Simulation summary

Task: estimate the PBEsol result for hexagonal Ni2SbTe (P-6m2, No. 187).
Answer: shear modulus 49 GPa and Young's modulus 130 GPa

Task: estimate the the RPA on a reaction (on r2SCAN's orbitals) result for tetragonal Sc6Ni2Ru (I4/mcm, No. 140) (reaction: uptake_H2).
Answer: energy given off on taking up H2 by the RPA 2.10 eV per molecule

Task: estimate the r²SCAN result for a (10-12)-oriented surface of trigonal Ca2H3Br (P-3m1, No. 164).
Answer: surface energy 0.49 J/m²

Task: estimate the r2SCAN+D4 result for triclinic C6H4P4N2F8 (P-1, No. 2).
Answer: density 1.95 g/cm³ and energy above competing phases 214 meV/atom

Task: estimate the r²SCAN result for Sc3CO2 (Immm).
Answer: energy of formation -2.56 eV per atom

Task: estimate the r²SCAN result for D023 MnPd3.
Answer: net moment 0.00 μB per atom

Task: estimate the diffusion Monte Carlo on cohesion (with LDA's fixed nodes, against r2SCAN) result for monoclinic potassium hydrogen disilicate (KSi2O4(OH)) (C2/m, No. 12).
Answer: correction by diffusion Monte Carlo to the cohesive energy -0.02 eV per atom

Task: estimate the r²SCAN result for Zr2TaC2 (C2/c).
Answer: volume 14.8 Å³ per atom

Task: estimate the HSE06 result for rhombohedral Cu6Hg3As4S12 (R3, No. 146).
Answer: volume 20.8 Å³ per atom
As measured, Cu6Hg3As4S12 (R3) has a volume of 20.31 Å³/atom (diffraction).

Q: What does the RPA on formation and cohesion (on r2SCAN's orbitals) give for fcc La (Fm-3m)?
A: The formation energy by the RPA is 0.00 eV per atom.

Q: What does HSE06 give for Ca3Al3SbSi2O14 (P321)?
A: The theoretical least direct gap is 6.13 eV and the theoretical band gap with spin-orbit coupling is 5.99 eV.

Q: What does r²SCAN give for a (11-1)-oriented surface of monoclinic Mn3RhAs4 (P2/m, No. 10)?
A: The surface energy is 0.86 J/m².

Task: estimate the r²SCAN result for PrRuGe (P4/nmm).
Answer: energy of formation -0.72 eV per atom

Q: What does r2SCAN+rVV10 give for Si2N3H (Cmc21)?
A: The lowest optical vibration at Γ is 215 cm⁻¹ and the highest vibration at Γ, with the longitudinal shift is 3454 cm⁻¹.

Q: What does r2SCAN+U give for orthorhombic Ba4Mn3O10 (Cmce, No. 64)?
A: The net moment is 0.00 μB per atom.

Task: estimate the r²SCAN result for In2MoO4(TeO3)2 (P21/c).
Answer: volume 13.9 Å³ per atom
In the lab, it shows a volume of 13.66 Å³/atom (293 K, diffraction).

Task: estimate the r2SCAN+DMFT at 600 K with J = 0.53 eV result for perovskite strontium chromite (j: 0.53, double counting: following, bands: r2scan, kelvin: 600).
Answer: magnetic ions' share of the states at the poorer edge of the gap by DMFT, taken as 0 if there is no gap or a wide band sets it 0.00 %

Q: What does r²SCAN give for orthorhombic La3SnSi (Cmmm, No. 65)?
A: The density is 5.99 g/cm³, the energy above competing phases is 57 meV/atom, the cohesive energy is 4.70 eV/atom and the states at Fermi level is 0.69 per eV per atom.

Task: estimate the r2SCAN+rVV10 result for a (100)-oriented surface of orthorhombic LiCaSb (Pnma, No. 62).
Answer: surface energy 0.89 J/m²

Task: estimate the r²SCAN result for tetragonal TaMn2Pt9 (P4/mmm, No. 123).
Answer: net moment 0.77 μB per atom

Q: What does r²SCAN give for the (11-20) surface of FeCrO3 (R3c)?
A: The ionization potential is 5.59 eV.

Task: estimate the r²SCAN result for the (-113) surface of CaAgF5 (P-1).
Answer: surface energy 0.36 J/m²

Q: What does PBEsol give for a (11-1)-oriented surface of monoclinic ZrNb2C2 (C2/c, No. 15)?
A: The work function is 3.25 eV.

Q: What does the RPA on formation and cohesion (on r2SCAN's orbitals) give for MgAuGa (P-62m)?
A: The cohesive energy by the RPA is 2.87 eV per atom and the formation energy by the RPA is -0.415 eV per atom.

Q: What does r²SCAN give for the (010) surface of Fe4AlGe (C2/m)?
A: The work function is 4.55 eV.

Q: What does r²SCAN give for a (110)-oriented surface of half-Heusler ZrPtPb?
A: The surface energy is 1.63 J/m².

Task: estimate the r²SCAN result for cubic Ca3PN (Pm-3m, No. 221).
Answer: density 2.64 g/cm³, energy above competing phases 28 meV/atom and cohesive energy 4.10 eV/atom

Q: What does r²SCAN give for a (411)-oriented surface of cubic MnGa4 (Im-3m, No. 229)?
A: The work function is 4.18 eV.

Q: What does r2SCAN+U give for NiP2O6 (C2/c)?
A: The bulk modulus is 77 GPa.

Task: estimate the r²SCAN result for natroxalate (sodium ethanedioate).
Answer: bulk modulus 43 GPa

Task: estimate the r²SCAN result for lanthanum zirconium oxide pyrochlore.
Answer: shear modulus 89 GPa and Young's modulus 228 GPa
As measured, it has a shear modulus of 94.2 GPa (pyrochlore, ceramic, 298 K, fully dense value, ultrasonic pulse-echo) and a Young's modulus of 236.2 GPa (polycrystal, 95.5% dense, pulse-echo).

Task: estimate the diffusion Monte Carlo on cohesion (with LDA's fixed nodes, against r2SCAN) result for Ca5Si2N6 (C2/m).
Answer: correction by diffusion Monte Carlo to the cohesive energy -0.13 eV per atom